First-principles data

With HSE, we obtain for CrPtPdCu (F222) a theoretical VBM–CBM gap of 0.00 eV.

With HSE, we obtain for La2ScCu (P4mm) a lowest Γ-point phonon frequency excluding acoustic modes (imaginary reported as negative) of 53.66 cm-1.

With GGA-PBEsol, we obtain for Zn2BiSbO6 (R-3) a Debye temperature (elastic) of 390.6 K.

Calculations on KCe2FeO6 (R-3) with TPSSh (remark: doubtful: the run may have ended in a false, metastable or unconverged electronic or spin state) yield a theoretical VBM–CBM gap of 1.57 eV.

Calculations on CuAg2Al (I4/mmm) with TM (remark: doubtful) yield an average Fermi velocity of 11.89 10⁵ m/s.

With optB88-vdW, we obtain for HfZrRuZn (I4/mmm) a volume per atom of 17.7 A^3/atom.

With HSE, we obtain for Ti4IrAg (P4/mmm) (at 4 GPa) a volume per atom of 15.8 A^3/atom.

With r²SCAN, we obtain for SrPd4In (F-43m) a volume per atom of 18.8 A^3/atom.

Calculations on NaCl-type CdSe with GGA-PBEsol yield a volume per atom of 22.4 A^3/atom. Experimentally, CdSe (P63mc) has a volume of 28.05 Å³/atom (diffraction).

Calculations on SrCuInS3 (Cmcm) with DFT-LDA (remark: doubtful: it includes the strain energy of another functional's geometry) yield a formation energy from the elements of -1.09 eV/atom.

Calculations on ZrVBr6 (P-31m) (3 GPa) with r2SCAN+D3(BJ) yield a theoretical VBM–CBM gap of 1.00 eV.

With HSE, we obtain for MgCd5S2Te4 (P3m1) (at 6 GPa) (remark: without LO-TO splitting) a top zone-centre optical mode of 412 cm-1.

With DSH, we obtain for KScS2 (P-3m1) a theoretical VBM–CBM gap of 3.68 eV.

With GGA-PBEsol, we obtain for ScNbP2 (R-3m) (with the lattice vectors of ScZrP2) a lowest Γ-point phonon frequency excluding acoustic modes (imaginary reported as negative) of 136.1 cm-1.

Calculations on CaYZn2Ga4 (Amm2) with GGA-PBEsol yield a volume per atom of 18.5 A^3/atom.

Calculations on TiV2C2 (R-3m) with vdW-DF-cx yield a theoretical VBM–CBM gap of 0.00 eV.

With r²SCAN, we obtain for LuAgOS (Cmme) (with the lattice vectors of LuAuOS) (remark: without LO-TO splitting) a top zone-centre optical mode of 536 cm-1.

With r²SCAN, we obtain for ScTaC2 (R-3m) (on the lattice of YTaC2) an avg. NN distance r_NN of 2.327 Å and an average Sc-site bond length (6 nearest neighbors) of 2.436 Å.

With HSE, we obtain for Pb3ZnS3Te (R3m) a formation energy from the elements of -0.50 eV/atom.

Calculations on Al3BN2P2 (P-4m2) with TASK yield a theoretical VBM–CBM gap of 1.08 eV.

Calculations on CaLa2Ir (R3m) (2 GPa) with SOGGA yield a volume per atom of 32.8 A^3/atom.

With HSE, we obtain for PdTe (Cmcm) a DOS near E_F (about ±0.4 eV) of 0.421 states/eV per atom.

Calculations on MgHg5Se4Te2 (P3m1) with PET-OMAD-S (machine-learned potential) yield a volume per atom of 30.3 A^3/atom.

With OFR2, we obtain for In3Sc2Au2Zn (P-4m2) (with the lattice vectors of Mg3Sc2Au2Zn) a theoretical VBM–CBM gap of 0.00 eV.

Calculations on In4N3Sb (Pm) with r²SCAN yield a volume per atom of 19.4 A^3/atom.

With GGA-PBEsol, we obtain for TiMoGe2 (Imm2) (remark: without LO-TO splitting) a top zone-centre optical mode of 289 cm-1.

Calculations on MnP-type NiGe (+3% [010] uniaxial strain) with SOGGA11 (remark: doubtful) yield a strain-induced change in total energy of 2.275 meV per atom.

Calculations on BaSrSn (F-43m) with GGA-PBEsol yield a theoretical minimum direct band gap of 0.236 eV.

Calculations on Li2SiS3 (Cmc2_1) (2 GPa) with HSE yield a volume per atom of 18.7 A^3/atom.

With GGA-PBEsol, we obtain for NiAu3In2 (P-3m1) (remark: without LO-TO splitting) a top zone-centre optical mode of 164 cm-1.

Calculations on Sr3ZnN2O (P4/mmm) with revTPSS yield a volume per atom of 18.5 A^3/atom.

With GGA-PBEsol, we obtain for La2ScAlO6 (P-6m2) a hole effective mass (harmonic mean over directions) of 1.470 m₀.